With DFT (PBE), we obtain for Hf2ZrSnO8 in Cmmm (at 1.5 GPa) a maximum first-shell bond length around zirconium of 2.116 Å and a relative change in volume ΔV/V_0 of -0.756 %.

With DFT (PBEsol), we obtain for CoK2O4Ti in Pmm2 a maximum first-shell bond length around potassium of 3.108 Å.

With rSCAN, we obtain for YCuCoP2 in I-4m2 (-1.5% uniaxial strain along [001]) a theoretical band gap of 0.0 eV.

With DFT (PBEsol), we obtain for B2Fe3Pt in Fmm2 (lattice fixed to that of Fe3NiB2) a net spin moment of 0.9 μ_B/atom.

With DFT (PBE), we obtain for AuSn2 in I4/mmm a formation energy from the elements of -0.1 eV/atom. Measurements on AuSn2 (Pbca) find a formation enthalpy of -42.5 kJ/mol (by solution calorimetry).

With DFT (PBEsol), we obtain for Cu2O in Pn-3m (+1.5% biaxial strain in the (001) plane) a lowest optical-branch frequency at the BZ center (negative for an imaginary mode) of 64.18 cm-1.

Calculations on Cu2GaO4Sc in P-3m1 with DFT (PBEsol) yield a theoretical band gap of 0.9 eV.

Calculations on Cl6CrMnTl2 in P4/mmm with RPBE yield a density of electronic states g(E) within roughly 0.2 eV on either side of the Fermi level of 0.092 states/eV per atom, a DOS spin polarization near E_F of 99.12 % and a highest spin moment of any atom of 4.445 μ_B.

With DFT (PBE), we obtain for theta-Al2O3 in C2/m (+0.5% uniaxial strain along [010]) a unit-cell parameter a of 11.91 Å, a unit cell dimension b of 2.956 Å, a unit-cell parameter c of 5.673 Å, a volumetric mass density of 3.497 g/cm^3, a nearest-neighbor distance averaged over all atoms of 1.804 Å and a minimum distance from Al to its nearest neighbors of 1.771 Å. Experimentally, Al2O3 (C2/m) has a = 11.86, c = 5.63 Å (powder, X-ray diffraction, on the paper's own axes). Experimentally, unstrained Al2O3 (θ, C2/m) has a density of 3.56 g/cm³ (293 K).

Calculations on C5Ta4Zr in R-3m with MACE-MPA-0 (machine-learned potential) yield an atomic volume of 11 Å³ per atom.

With r²SCAN+rVV10, we obtain for HSeY in P-6m2 (+2.4% [11-20] uniaxial strain) a theoretical E_g (direct) of 2.164 eV.

Calculations on As2BaCu2 in I4/mmm with DFT (PBE) yield a unit-cell parameter a of 4.285 Å, a unit-cell parameter c of 11.53 Å, a volumetric mass density of 6.499 g/cm^3 and a nearest-neighbor distance averaged over all atoms of 2.681 Å. Experiment gives As2BaCu2 (I4/mmm) a = 4.446, c = 10.07 Å.

With DFT (PBE), we obtain for barium sulfide (BaS) in P63/mmc (+1.6% [1-100] uniaxial strain) (remark: without LO-TO splitting) a maximum zone-center phonon frequency (no LO-TO splitting) of 234 cm-1. When unstrained BaS (Fm-3m) is measured, the highest zone-centre phonon is 150 cm⁻¹ (infrared reflection TO mode).

Calculations on C5Hf2Mo2Nb2 in Cm (+0.8% isotropic strain within the (001) plane) with PET-MAD-S 1.6 (machine-learned potential) yield a strain-induced change in total energy of 1.966 meV atom⁻¹ and an average in-plane normal stress (+ tensile, − compressive) of 3.208 GPa.

With DFT (PBEsol), we obtain for bismuth scandate (BiScO3) in R3m (lattice fixed to that of BiRuO3) a theoretical E_g (direct) of 2.875 eV.

With optB86b-vdW, we obtain for Ge3Ni5 in C2/c (-2% isotropic strain within the (100) plane) a theoretical band gap of 0.0 eV.

Calculations on PtNi3Si4 in Pm with DFT (PBEsol) yield a unit-cell parameter a of 5.214 Å, a unit cell dimension b of 3.417 Å, a unit-cell parameter c of 5.660 Å, a volumetric mass density of 7.963 g/cm^3, a nearest-neighbor distance averaged over all atoms of 2.298 Å and an angle β between the conventional lattice vectors a and c of 90.24 degrees.

With DFT (PBEsol), we obtain for SnSiGe2 in P-4m2 a formation energy from the elements of 0.1 eV/atom.

Calculations on Ru2RhNiAl4 in R-3m (-2% uniaxial strain along [0001]) with PW91 yield a density of electronic states g(E) within roughly 0.2 eV on either side of the Fermi level of 0.192 states/eV per atom, a strain-induced change in total energy of 5.086 meV atom⁻¹ and a uniaxial stress σ (positive in tension) of -6.390 GPa.

Calculations on C14 Mn2Zr in P63/mmc with DFT (PBEsol) yield a volumetric mass density of 8.076 g/cm^3, a nearest-neighbor distance averaged over all atoms of 2.555 Å, a unit-cell parameter a of 4.857 Å, a unit-cell parameter c of 8.095 Å and a mean Zr-site bond distance (CN = 16) of 2.897 Å. When it is measured, a = 5.03, c = 8.22 Å (MgZn2 type (C14)).

With PET-OMat-S (machine-learned potential), we obtain for Cr3N4Ta3W2 in P4mm an atomic volume of 11 Å³ per atom.

Calculations on LaZrNO2 in Pmma (at 10 GPa) with SevenNet-l3i5 (machine-learned potential) yield an atomic volume of 14 Å³ per atom.

With DFT (PBEsol), we obtain for Mg2O8Pt3 in R-3m (+1% isotropic strain within the (10-10) plane) a strain-induced change in total energy of 1.573 meV atom⁻¹ and an average in-plane normal stress (+ tensile, − compressive) of 2.444 GPa.

Calculations on HfPtSe4 in C2/m (+2.4% isotropic strain within the (100) plane) with PBE+D3(BJ) yield an atomic volume of 23 Å³ per atom.

With DFT (PBEsol), we obtain for Ca2LaTaO6 in I4/m an atomic volume of 14 Å³ per atom.

Calculations on N3Nb2V in C2/m with r2SCAN meta-GGA yield a theoretical band gap of 0.0 eV.

Calculations on Pb3SSn3Te5 in Pmmm with LDA+SOC (remark: doubtful: it includes the strain energy of another functional's geometry) yield a formation energy from the elements of -0.3 eV/atom.

Calculations on IrMn in P4/mmm with DFT (PBEsol) (remark: doubtful: the run may have ended in a false, metastable or unconverged electronic or spin state) yield a unit-cell parameter a of 2.663 Å, a unit-cell parameter c of 3.573 Å, a volumetric mass density of 16.20 g/cm^3 and a nearest-neighbor distance averaged over all atoms of 2.596 Å. Experiment gives IrMn (P4/mmm) a = 2.726, c = 3.643 Å (diffraction).

Calculations on Al2As4BIn in R3m with DFT (PBEsol) (remark: doubtful: it includes the strain energy of another functional's geometry) yield a formation energy from the elements of -0.1 eV/atom.

Calculations on ClLaS4Sc2 in P4/mmm with DFT (PBEsol) yield an effective mass of electrons of 0.70 mₑ.

Calculations on ordered InP0.625As0.375 in Pm (+1.6% [100] uniaxial strain) with GFN1-xTB (tight binding) yield a strain-induced change in total energy of 1.883 meV atom⁻¹ and a uniaxial stress σ (positive in tension) of 1.425 GPa.

Calculations on GaAlSb2 in P-4m2 with HSE03 yield a theoretical band gap of 1.0 eV.